First-principles data

formula; symmetry; system; observed; theory; remark; highest zone-center phonon [cm⁻¹]
alpha-Sn; Fd-3m; +3% biaxial strain in the (001) plane; Sn (diamond cubic (alpha-Sn), Fd-3m): highest zone-centre phonon = 198 cm⁻¹ (film, 300 K, Raman spectroscopy); DFT-r2SCAN; without LO-TO splitting; 181
Hg4Pb2S3Se3; P1; -; -; DFT-PBEsol; "doubtful: it relaxed to a cell whose proportions differ from the given one's by over 8%; without LO-TO splitting"; 270
ordered HgSe0.5S0.5; C2/m; at the lattice parameters of Pb2SeS; -; DFT-r2SCAN; without LO-TO splitting; 334
CaRh3Sc2; P4/mmm; at the lattice parameters of CaSc2Pt3; -; HSE12s; without LO-TO splitting; 262